Computed values

LiPbSb [F-43m] by PBEsol (remark: doubtful: the cell is unstable against strain in DFT) => elastic stiffness coefficient c11 37.87 GPa, elastic stiffness coefficient c12 31.19 GPa, elastic stiffness coefficient c44 -5.90 GPa
Ag3SeF2 [Immm] by SevenNet-0 (machine-learned potential) (remark: doubtful: it relaxed to a cell whose proportions differ from the given one's by over 8%) => cell volume per atom 17 Å³ per atom
TaNb₂Au₆In₃ [Cmmm] by PET-OMAD-S (machine-learned potential) => lowest Γ-point phonon frequency excluding acoustic modes (imaginary reported as negative) 53.94 cm^-1
HfZr₂S₆ [C2/m] by r2SCAN+D3(BJ) (remark: doubtful) => electron band mass 0.67 m0
Mg₃Zn₂STe₄ [Cm] by r2SCAN => formation energy per atom -0.9 eV/atom
LaPd₄Al₃ [R3̄m] by r2SCAN => ρ 7.567 g/cm^3, average nearest-neighbor distance 2.619 Å, cell parameter a 4.281 Å, cell parameter along the c axis 26.78 Å, average distance from the Pd site to the atoms in its nearest-neighbour shell 2.737 Å
AgIn₅Se₈ [P4̄2m] by PBEsol => computed direct gap Eg,dir 0.276 eV [experimental value: band gap 1.1 eV (polycrystal, UV-vis absorption edge)]
TeBr₃ [Cm], at 2 GPa by HSE06+D3 => cell parameter a 6.588 Å, length of lattice vector b 11.41 Å, cell parameter along the c axis 6.940 Å, ρ 4.927 g/cm^3, average nearest-neighbor distance 2.610 Å, shortest Br–neighbor distance in the first coordination shell 2.539 Å